How well do first-principles methods describe ThPd (Pnma)?

Volume. Calculations give 24.07 Å³/atom with r2SCAN+rVV10, 23.54 Å³/atom with DFT (PBEsol), 24.62 Å³/atom with DFT (PBE), 24.64 Å³/atom with PET-OMat-S (machine-learned potential), 24.42 Å³/atom with r2SCAN meta-GGA, 24.65 Å³/atom with SevenNet-0 (machine-learned potential) and 24.15 Å³/atom with PET-MAD-S 1.6 (machine-learned potential). Measurements give 24.25 Å³/atom (diffraction).